## monoclinic Au2GeS3 (Cc)
optB88-vdW results
ΔE_f: -0.15 eV/atom

## orthorhombic InVO2S2 (Cmmm)
AM05 results
remark: doubtful: it includes the strain energy of another functional's geometry
ΔE_f: -1.10 eV/atom

## tetragonal PbCaCd2O4 (P4/mmm)
MACE-MPA-0 (machine-learned potential) results
ΔE_f: -1.40 eV/atom

## monoclinic HfPtSe4 (P2/m)
DFT (LDA) results
ΔE_f: -0.78 eV/atom

## ScPb2TaO6 (Amm2)
MACE-MPA-0 (machine-learned potential) results
ΔE_f: -2.51 eV/atom

## trigonal Pb2HgS3 (P3m1)
MACE-MPA-0 (machine-learned potential) results
ΔE_f: -0.28 eV/atom

## CsCl-type silver bromide
r2SCAN+D3(BJ)+SOC results
ΔE_f: -0.40 eV/atom
expt.: AgBr (Fm-3m): formation enthalpy -100.37 kJ/mol (298 K)

## monoclinic WMo3Te8 (Pm)
DFT (LDA) results
ΔE_f: -0.19 eV/atom

## trigonal hafnium silicate (P-3m1)
DFT (LDA) results
remark: doubtful: it includes the strain energy of another functional's geometry
ΔE_f: -3.16 eV/atom
expt.: HfSiO4 (I41/amd): formation enthalpy -2050 kJ/mol (powder, 298 K, drop solution calorimetry)

## tetragonal Co2NiIn (I4/mmm)
rSCAN results
remark: doubtful: it includes the strain energy of another functional's geometry
ΔE_f: 0.13 eV/atom

## tetragonal Sr2ZrRuO6 (I4/m)
DFT (LDA) results
remark: doubtful: it includes the strain energy of another functional's geometry
ΔE_f: -2.96 eV/atom

## corundum-type In2O3 (R-3c)
PBEsol+D3 results
remark: doubtful: it includes the strain energy of another functional's geometry
ΔE_f: -1.69 eV/atom
expt.: formation enthalpy -925.92 kJ/mol (α, 298 K)

## CoMgTi4O8 (F-43m)
DFT-PBEsol results
ΔE_f: -2.68 eV/atom

## rhombohedral Na3H6PO7 (R3)
DFT-PBE results
ΔE_f: -1.58 eV/atom

## monoclinic Mn2SiMoO7 (Cm)
DFT-PBEsol results
ΔE_f: -2.04 eV/atom

## orthorhombic Mo3C2 (Pnma)
MACE-MPA-0 (machine-learned potential) results
ΔE_f: -0.04 eV/atom
expt.: Mo3C2 (phase not stated): formation enthalpy -64 kJ/mol

## SnGe2SiO8 (Cmmm)
MACE-MPA-0 (machine-learned potential) results
ΔE_f: -1.99 eV/atom

## Ga2SeS, sheet
DFT (r2SCAN) results
ΔE_f: -0.72 eV/atom

## rhombohedral BaCaF2Cl2 (R3m)
SevenNet-l3i5 (machine-learned potential) results
ΔE_f: -3.12 eV/atom

## tetragonal TiIn (P4/mmm)
DFT-PBE results
ΔE_f: -0.16 eV/atom

## hexagonal Zr2Co3Pd3 (P63/mmc)
DFT-PBE results
ΔE_f: -0.41 eV/atom

## monoclinic ScIn2Al2N5 (C2/m)
DFT (LDA) results
ΔE_f: -1.00 eV/atom

## trigonal NaKNbSe2 (P3m1)
DFT-PBE results
ΔE_f: -0.65 eV/atom

## rhombohedral BaSnO2 (R3m)
DFT (r2SCAN) results
remark: doubtful: it includes the strain energy of another functional's geometry
ΔE_f: -1.96 eV/atom

## trigonal MnNiPI (P3m1)
PET-OMat-S (machine-learned potential) results
ΔE_f: -0.11 eV/atom

## orthorhombic Pb2HgSe3 (Immm)
DFT-PBEsol results
remark: doubtful: it includes the strain energy of another functional's geometry
ΔE_f: -0.35 eV/atom

## GeBiGaSe4 (I-4m2)
DFT-PBEsol results
ΔE_f: -0.21 eV/atom

## Ta2VSi6 (C222)
optB86b-vdW results
remark: doubtful: it includes the strain energy of another functional's geometry
ΔE_f: -0.45 eV/atom

## monoclinic In4BSb5 (Cm)
PET-OMat-S (machine-learned potential) results
ΔE_f: 0.09 eV/atom

## monoclinic HfMo2SnS8 (C2/m)
SCAN results
remark: doubtful: it includes the strain energy of another functional's geometry
ΔE_f: -0.80 eV/atom

## tetragonal TiAlP2 (P-4m2)
DFT-PBE results
ΔE_f: -0.46 eV/atom

## LiNbO3-type zinc metagermanate
DFT (r2SCAN) results
ΔE_f: -1.73 eV/atom